{"formula": "dicobalt nitride (Co2N)", "sg": "P42/mnm, #136", "xc": "r2SCAN", "mean atomic volume [Å³/atom]": 9, "experimental value": "Co2N (Pnnm): volume 9.52 Å³/atom (diffraction)"}